Calculated properties

PBE+U gives La2FeCoO6 (P21/c) a total magnetic moment per atom of 0.10 μB/atom.

PET-OMat-S (machine-learned potential) predicts that rock-salt InSe (Fm-3m) (remark: doubtful: it includes the strain energy of another functional's geometry) has a heat of formation of -0.43 eV per atom. In experiments on InSe (rhombohedral, R3m), the formation enthalpy is -118 kJ/mol (298 K).

PBEsol+D3 predicts that ZnS (P3m1) has a theoretical bandgap of 2.27 eV. Experimentally, ZnS (phase not stated) has a band gap of 3.54 eV (300 K, direct).

PBE gives ordered Hf0.5Zr0.5GeO4 (Cmm2, no. 35) an atomic volume of 11.3 Å^3/atom.

PBE predicts that WC-type TeZr (+0.75% biaxial strain in the (0001) plane) has an a of 3.814 Å, a lattice constant c of 3.855 Å, a calculated density of 7.484 g cm⁻³, a mean nearest-neighbor separation of 2.926 Å, a shortest bond length from Zr to its first coordination sphere of 2.926 Å and a d_max from Zr to its first coordination shell of 2.926 Å. Experiment gives unstrained TeZr (P-6m2) a = 3.763, c = 3.862 Å (diffraction).

SevenNet-l3i5 (machine-learned potential) predicts that Co2NbNiSi2 (Pmn21, no. 31) has a softest optical mode frequency at q = 0 (negative if unstable) of 79.77 cm-1.

CHGNet 0.3.0 (machine-learned potential) gives Co3Ni3PdZn (P4mm, no. 99) (-1.5% biaxial strain in the (110) plane) a strain energy of 2.431 meV/atom and a mean in-plane stress σ_∥ (positive = tensile) of -2.293 GPa.

PBE predicts that Sn5Ge4C (R3m) (remark: doubtful) has a DOS near E_F (about ±0.2 eV) of 0.141 states/eV per atom.

r²SCAN gives O6Pb2SnTi (P4mm, no. 99) an atomic volume of 13.0 Å^3/atom.

PBE predicts that BaOPbS (R3m, no. 160) (-2% uniaxial strain along [0001]) has a theoretical bandgap of 1.84 eV.

PBEsol predicts that O4SiZr (P4/nbm, no. 125) has a heat of formation of -3.15 eV per atom. Experimentally, O4SiZr (I41/amd) has a formation enthalpy of -2024 kJ/mol, or -3.496 eV/atom (298 K, NIST-JANAF thermochemical tables).

GFN1-xTB (tight binding) predicts that Mo2S3Se (P-6m2) (remark: doubtful: it relaxed to a cell whose proportions differ from the given one's by over 8%) has an energy relative to the ordered P3m1 structure of -7.768 meV/atom.

PBE gives ordered Sn0.25Si0.25Ge0.5 (R3m, no. 160) (+2.4% biaxial strain in the (0001) plane) an atomic volume of 26.8 Å^3/atom.

revPBE gives Co3PdGeSi3 (Pm) an atomic volume of 13.2 Å^3/atom.

PBEsol predicts that Si4TaTi3 (Pmmm, no. 47) (remark: doubtful: it includes the strain energy of another functional's geometry) has a heat of formation of -0.54 eV per atom.

PBE predicts that AgIrW2 (Pmm2, no. 25) has an atomic volume of 15.7 Å^3/atom.

PBEsol predicts that O2SnZn (R-3m, no. 166) (at 12 GPa) has a DOS near E_F (about ±0.2 eV) of 0.146 states/eV per atom.

rev-vdW-DF2 gives MoPdTe4 (P-3m1, no. 164) a DOS near E_F (about ±0.2 eV) of 0.655 states/eV per atom.

LDA gives O2Sn (P3121, no. 152) a theoretical minimum direct band gap of 1.188 eV. In experiments on O2Sn (rutile, P42/mnm), the band gap is 3.7 eV.

MS2 gives Ag2BiAsO6 (R3) (on the lattice of Ag2BiSbO6) (remark: doubtful) a DOS near E_F (about ±0.2 eV) of 0.217 states/eV per atom.

PBE gives B2C2MnRh3 (P-6m2, no. 187) (remark: doubtful: it includes the strain energy of another functional's geometry) a heat of formation of 0.16 eV per atom.

PBEsol gives MoN2Ta (Imm2, no. 44) a theoretical bandgap of 0.00 eV.

MACE-MPA-0 (machine-learned potential) predicts that AsGa2InSb2 (I-4m2, no. 119) (+1.5% shear strain between [001] and [110]) has a strain energy of -1.313 meV/atom and a stress in shear of -0.211 GPa.

rVV10 gives hcp Ag (+1.5% biaxial strain in the (11-20) plane) a theoretical bandgap of 0.00 eV. Measurements on unstrained Ag (phase not stated) find a band gap of 0 eV (a metal, no gap).